First-principles data

TiCuSb (001) [I4/mmm] (d$_{slab}$ = 13.4 Å) was studied in HSE06, where its work function equals 3.67 eV.
Within r2SCAN, Al substituting for In in Ti5In3 [P63/mcm] (1 in 12) is found to have a density of states within about 0.4 eV of the Fermi level of 1.084 states/eV per atom.
In replacing Ta in tantalum disulfide [R$\bar{3}$m] (1 in every 8 substituted) was studied in optB88-vdW, where its density of states within about 0.4 eV of the Fermi level equals 0.422 states/eV per atom.
Within r2SCAN+D3(BJ), SnPt$_2$S$_2$Se$_4$ [P3m1] is found to have a calculated gap between filled and empty levels of 0.000 eV.
Li$_2$CdSiS$_4$ (100) [I$\bar{4}$] (d$_{slab}$ = 14.0 Å) was studied in HSE06, where its calculated band gap equals 3.78 eV. Experiment gives bulk Li2CdSiS4 (orthorhombic, Pmn21) a band gap of 3.76 eV.
Within MACE-MPA-0 (machine-learned potential), Sc$_5$GaN$_6$ (010) [C2/m] (d$_{slab}$ = 14.1 Å) is found to have a surface energy of 2.42 J/m².
CaCuSb [P6$_3$/mmc] was studied in MACE-MPA-0 (machine-learned potential), where its volume equals 23.6 Å³ per atom. In experiments on it, the volume is 23.29 Å³/atom (diffraction).
Within PBEsol, N substituting for O (site 2 of 3) in SrVP2O8 [C2/m] (1 in 24) is found to have a net spin moment of the cell of 2 μB and a largest spin moment on one atom of 0.631 μB.